Formula & Space group & System & Method & Remark & Result & experiment \\
\hline
hexagonal Co$_{7}$Mn & #187 & - & PBEsol & doubtful & magnetic moment per atom 0.78 μB/atom & - \\
orthorhombic PdAg$_{2}$Ba & #63 & (100) plane strained biaxially by +0.8% & r2SCAN & - & lattice parameter a 4.498 Å; b 11.13 Å; unit cell dimension c 8.048 Å; D$_{calc}$ 7.574 g/cc; mean nearest-neighbour distance 2.843 Å; shortest bond length from Pd to its first coordination sphere 2.756 Å & - \\
tetragonal Zr$_{4}$CoN$_{5}$ & #87 & ferromagnetic order & HSE06 & - & formation energy -1.55 eV per atom & - \\
orthorhombic Ga$_{2}$NiCu$_{3}$Au$_{2}$ & #38 & - & MS-PBEl & doubtful: it includes the strain energy of another functional's geometry & formation energy -0.14 eV per atom & - \\
Mn2HfTeO8 & Cmmm & spins alternating (001) planes & r2SCAN & - & maximum site-projected spin moment 3.704 μ_B; energy difference ΔE with respect to the ferromagnetically initialised state -50.46 meV per Mn atom & - \\
monoclinic SnCd$_{2}$Se$_{3}$S & #9 & - & TASK & - & computed E$_{gap}$ 0.60 eV & - \\
Sr2NiWO6 & I4/m & +1% uniaxial strain along [001] & mBJ & - & computed E$_{gap}$ 3.20 eV & unstrained Sr2NiWO6 (I4/m): band gap 3.3 eV (powder, UV-vis diffuse reflectance) \\
FePdSe4 & P21/c & - & PET-OMat-S (machine-learned potential) & - & softest optical mode frequency at q = 0 (negative if unstable) 88.82 cm-1 & - \\